First-principles data

DFT-PBE run on K3NaPb8 (P3m1) finished: mass per unit volume = 7.000 g/cc, average nearest-neighbor distance ⟨dNN⟩ = 3.525 angstrom, a = 6.710 angstrom, lattice parameter c = 10.94 angstrom, mean distance between the Pb site and its first-shell neighbors = 3.623 angstrom
CHGNet 0.3.0 (machine-learned potential) run on Li8VO6 (#148), (0001)-plane biaxial strain: +1.5% finished: E_strained − E_unstrained = 1.961 meV per atom, half-trace of the in-plane stress tensor (compression negative) = 2.413 GPa
DFT-PBE run on YSc2Al2P5 (R3m) finished: mass per unit volume = 3.470 g/cc, average nearest-neighbor distance ⟨dNN⟩ = 2.606 angstrom, a = 3.743 angstrom, lattice parameter c = 45.86 angstrom, average distance from the P site to its 6 nearest neighbors = 2.650 angstrom
PW91 run on ordered GeSe1.5S0.5, free-standing 2D crystal (remark: doubtful) finished: electron work function = 5.80 eV
DFT-PBE run on GaAl2BN4 (#6) finished: a = 4.859 angstrom, unit-cell edge length b = 3.020 angstrom, lattice parameter c = 5.271 angstrom, mass per unit volume = 4.090 g/cc, average nearest-neighbor distance ⟨dNN⟩ = 1.749 angstrom, conventional unit cell angle β = 90.33 degrees
DFT (LDA) run on Ba3In2O6 (#139), (100)-plane biaxial strain: -2.4% finished: electron band mass = 0.31 m_0
HSE06@PBE run on ordered In1.5Ga0.5O3 (#146), -1.2% axial strain in the [0001] direction finished: computed lowest direct band-gap energy E_dir = 2.803 eV
DFT-PBEsol run on NbWO4 (#65) finished: a = 6.988 angstrom, unit-cell edge length b = 7.040 angstrom, lattice parameter c = 2.764 angstrom, mass per unit volume = 8.321 g/cc, average nearest-neighbor distance ⟨dNN⟩ = 1.992 angstrom, shortest W–X distance (X in the first shell) = 1.955 angstrom
DFT-HSE06 run on WVS3Se (P3m1), on the lattice of WMoS3Se finished: total magnetic moment per atom = 0.17 Bohr magnetons per atom
PET-MAD-S 1.6 (machine-learned potential) run on TaSiC2 (#156) finished: lowest optical-branch frequency at the BZ center (negative for an imaginary mode) = 180.6 cm⁻¹
DFT-PBEsol run on MnZn4S5 (P3m1), -0.8% biaxial strain in the (11-20) plane finished: computed band gap = 0.35 eV
SevenNet-l3i5 (machine-learned potential) run on ordered InP0.4As0.6 (#160) finished: formation energy from the elements = -0.23 eV per atom
HSE06@PBE run on Mg4CdZnO6 (P-3m1) finished: computed lowest direct band-gap energy E_dir = 3.944 eV
PBE+D3(BJ) run on NbWSe4 (#187), (0001)-plane biaxial strain: -2.4% (remark: without LO-TO splitting) finished: top zone-centre optical mode = 327 cm⁻¹
MACE-MPA-0 (machine-learned potential) run on Ba2ZrSnO6 (#123), -2% axial strain in the [110] direction finished: E_strained − E_unstrained = 4.449 meV per atom, uniaxial stress σ (positive in tension) = -4.882 GPa
MACE-MPA-0+D3(BJ) (machine-learned potential) run on AgInBr2I2 (#10) finished: atomic volume = 31.5 Å3/atom
DFT-r2SCAN run on CrTaC2 (#123) finished: atomic volume = 10.4 Å3/atom
PBE+D3(BJ) run on ordered PtS0.5SeTe0.5, free-standing 2D crystal (remark: doubtful) finished: electron affinity χ = 4.85 eV
DFT (LDA) run on KMnP (#129), (001) in-plane biaxial strain of +3%, no out-of-plane cell relaxation (remark: not the ground state) finished: mean density of states in a window of roughly ±0.2 eV centred on EF = 0.921 states/eV per atom, spin polarization near the Fermi level = -57.70 %, maximum site-projected spin moment = 1.662 μ_B [experimental value: unstrained KMnP (P4/nmm): ordered moment = 3.96 μB (powder, for Mn, 12 K, neutron diffraction)]
PET-MAD-S 1.6 (machine-learned potential) run on GeSn5N8 (Pm) finished: atomic volume = 15.9 Å3/atom
SevenNet-l3i5 (machine-learned potential) run on K2Ge2CS (P3m1) finished: arithmetic mean of the Voigt and Reuss shear moduli = 24.83 GPa, modulus of elasticity (Hill average) = 61.43 GPa, C11 = 82.51 GPa, C12 = 24.72 GPa, C13 = 13.24 GPa, C33 = 83.52 GPa
Stillinger-Weber (force field) run on ordered ZnS0.8Se0.2 (#160), 12 GPa finished: atomic volume = 18.7 Å3/atom
DFT-PBE run on ordered In0.25Ga0.25Al0.5N (#6) finished: electron band mass = 0.21 m_0
PBE+D3 run on ordered AlP0.25Sb0.75 (#25), (001) in-plane biaxial strain of +2%, no out-of-plane cell relaxation finished: E_strained − E_unstrained = 8.616 meV per atom, half-trace of the in-plane stress tensor (compression negative) = 2.437 GPa